BaPtSn3 (space group I4mm) (on the lattice of BaPtGe3) was studied in hybrid DFT (HSE06), where its computed electronic band gap equals 0.00 eV.

trigonal CsLiZnO2 (space group P3m1, trigonal) was studied in DD-r²SCANH, where its computed electronic band gap equals 4.35 eV.

B1 HfC was studied in revTPSS, where its computed electronic band gap equals 0.00 eV.

WNbCSn (space group P-6m2) was studied in LDA (VWN), where its computed electronic band gap equals 0.00 eV.

monoclinic Sr2Sc3InO8 (space group Cm, monoclinic) was studied in hybrid DFT (HSE06), where its computed electronic band gap equals 4.78 eV.

Within BEEF-vdW, monoclinic Sr2SnPbSi (space group Pm, monoclinic) is found to have a computed electronic band gap of 0.00 eV.

orthorhombic CoSi (space group Immm, orthorhombic) (+2.25% shear strain between [010] and [001]) was studied in DFT (r2SCAN), where its computed electronic band gap equals 0.00 eV.

tetragonal ZrNbGe2Sb2 (space group P4mm, tetragonal) was studied in r²SCAN+D3(BJ), where its computed electronic band gap equals 0.00 eV.

monoclinic BaSrMgB2S6 (space group Cm, monoclinic) (+2% biaxial strain in the (100) plane) was studied in BLYP+D3(BJ), where its computed electronic band gap equals 1.71 eV.

Within HISS, cubic Ag2P (space group Fm-3m, cubic) is found to have a computed electronic band gap of 0.00 eV.

TiZrSb (space group I4/mmm) was studied in DFT (r2SCAN), where its computed electronic band gap equals 0.00 eV.

Within hybrid DFT (HSE06), tetragonal ReNCl4 (space group I4, tetragonal) (at 2 GPa) is found to have a computed electronic band gap of 1.74 eV.

Within hybrid DFT (HSE06), monoclinic CdTa2O6 (space group C2/m, monoclinic) is found to have a computed electronic band gap of 5.45 eV.

trigonal YSc3In2N6 (space group P3m1, trigonal) (+4.5% biaxial strain in the (10-10) plane) was studied in HISS, where its computed electronic band gap equals 1.84 eV.

Within AK13, CsAlSbH (space group R3m) is found to have a computed electronic band gap of 2.51 eV.

monoclinic BSH (space group P2_1/m, monoclinic) was studied in evGW@r²SCAN, where its computed electronic band gap equals 6.05 eV.

rhombohedral Ba2MgN6C6O6 (space group R-3, rhombohedral) was studied in hybrid DFT (HSE06), where its computed electronic band gap equals 5.75 eV.

hexagonal Pt2Ge (space group P-62m, hexagonal) (on the lattice of Ni2Ge) was studied in LAK, where its computed electronic band gap equals 0.00 eV.

Within SG4, tetragonal TaAu4 (space group I4/m, tetragonal) is found to have a computed electronic band gap of 0.00 eV.

rhombohedral Au2RuBr6 (space group R-3, rhombohedral) (on the lattice of Ag2RuBr6) was studied in DFT (r2SCAN), where its computed electronic band gap equals 0.00 eV.

Na2LiAg2AuC6 (space group C2) was studied in hybrid DFT (HSE06), where its computed electronic band gap equals 3.18 eV.

Within mBEEF, tetragonal CaLa2Cu (space group P4/mmm, tetragonal) is found to have a computed electronic band gap of 0.00 eV.

Ba2CaAu (space group P4/mmm) (on the lattice of Ba2SrAu) was studied in hybrid DFT (HSE06), where its computed electronic band gap equals 0.00 eV.

orthorhombic SnO (space group Pca2_1, orthorhombic) was studied in DD-PBE0, where its computed electronic band gap equals 2.45 eV. When SnO (P4/nmm) is measured, the band gap is 0.7 eV (indirect, approximate).

rhombohedral MnCoF6 (space group R-3, rhombohedral) was studied in hybrid DFT (HSE06) (remark: not the ground state), where its computed electronic band gap equals 2.65 eV.

rhombohedral Li4CuBr5 (space group R3m, rhombohedral) was studied in r²SCAN+D4, where its computed electronic band gap equals 2.07 eV.

Within B3PW91, monoclinic MgGeP2O8 (space group C2/m, monoclinic) (+2% uniaxial strain along [001], other dimensions held) is found to have a computed electronic band gap of 5.73 eV.

Within hybrid DFT (HSE06), tetragonal AuAgCu (space group I4mm, tetragonal) is found to have a computed electronic band gap of 0.00 eV.

Within hybrid DFT (HSE06), Ba2AgO2F (space group R-3m) is found to have a computed electronic band gap of 4.10 eV.

ZnV2O6 (space group Amm2) was studied in WC, where its computed electronic band gap equals 1.51 eV. In experiments on ZnV2O6 (C2/m), the band gap is 2.09 eV (powder, diffuse reflectance).

Within DFT (r2SCAN), monoclinic Zr4TiV3As4 (space group C2/m, monoclinic) is found to have a computed electronic band gap of 0.00 eV.

tetragonal Cs2PbCl2At2 (space group I4/mmm, tetragonal) (at 6 GPa) was studied in HSE12s, where its computed electronic band gap equals 2.40 eV.